First-principles data

At the r2SCAN+U level, spinel zinc ferrite (Fd-3m, No. 227) shows a shear modulus G of 75 GPa and a Young modulus of 198 GPa. When ZnFe2O4 (Fd-3m) is measured, the shear modulus is 62.5 GPa (single crystal, Hill average of ultrasonic elastic constants of Watanabe et al.).